copper zinc silicon selenide (Pmn2_1), cadmium at the zinc position, 25% Cd-doped by HSE06 => lattice parameter a 7.841 Å, cell length b 6.844 Å, length of lattice vector c 6.512 Å, doped-site bond distance d_avg, averaged over the 4 nearest neighbours 2.645 Å, change in average atomic volume 1.461 %
IrPdNi2Si2 (P4mm) by r2SCAN => lattice parameter a 3.496 Å, length of lattice vector c 6.054 Å
lanthanum diselenide (Immm) by HSE06 => lattice parameter a 4.340 Å, cell length b 5.870 Å, length of lattice vector c 13.91 Å, density 5.564 g cm⁻³, mean nearest-neighbor separation 2.745 Å, average Se nearest-neighbor distance 2.652 Å
alpha-lithia, scandium at the lithium position, 1-in-32 replacement by r2SCAN => lattice parameter a 4.644 Å, doped-site bond distance d_avg, averaged over the 4 nearest neighbours 2.120 Å, change in average atomic volume 4.728 %
Mg2Zn2SeTe3 (Pm), bismuth at the selenium position, 1-in-4 replacement by r2SCAN => lattice parameter a 7.581 Å, cell length b 4.395 Å, length of lattice vector c 7.680 Å, doped-site bond distance d_avg, averaged over the 4 nearest neighbours 2.782 Å, change in average atomic volume 1.879 %
V6MnIn (Pm-3), Ti substituting for Mn, 1 in 4 by r2SCAN => lattice parameter a 4.812 Å, doped-site bond distance d_avg, averaged over the 12 nearest neighbours 2.745 Å, change in average atomic volume 1.866 %
orthorhombic tantalum(V) nitride by r2SCAN => lattice parameter a 3.873 Å, cell length b 10.26 Å, length of lattice vector c 10.30 Å; vs observed: a = 3.893, b = 10.264, c = 10.264 Å (diffraction, on the paper's own axes)
In4Sn (C2/m), lead at the tin position, 1-in-6 replacement by PBEsol (remark: doubtful: the k-mesh, or the interpolation on it, may be too coarse) => lattice parameter a 9.417 Å, cell length b 9.082 Å, length of lattice vector c 6.384 Å
iron distannide (Fmmm), lead at the iron position, 1-in-12 replacement by r2SCAN => lattice parameter a 5.385 Å, cell length b 9.463 Å, length of lattice vector c 9.558 Å, doped-site bond distance d_avg, averaged over the 10 nearest neighbours 3.031 Å, change in average atomic volume 5.535 %
ordered Sn0.6Ge0.4 (Cm), indium at the tin position (site 6 of 6), 1-in-18 replacement by r2SCAN => lattice parameter a 10.92 Å, cell length b 5.483 Å, length of lattice vector c 8.370 Å, doped-site bond distance d_avg, averaged over the 8 nearest neighbours 3.144 Å, change in average atomic volume -0.080 %
Nb6CP2 (C2/m) by r2SCAN => lattice parameter a 10.45 Å, cell length b 3.348 Å, length of lattice vector c 7.822 Å
Ca3As2P (P-62m), lanthanum at the calcium position (site 2 of 2), 1-in-18 replacement by r2SCAN => lattice parameter a 7.772 Å, length of lattice vector c 5.915 Å, doped-site bond distance d_avg, averaged over the 6 nearest neighbours 3.009 Å, change in average atomic volume 0.762 %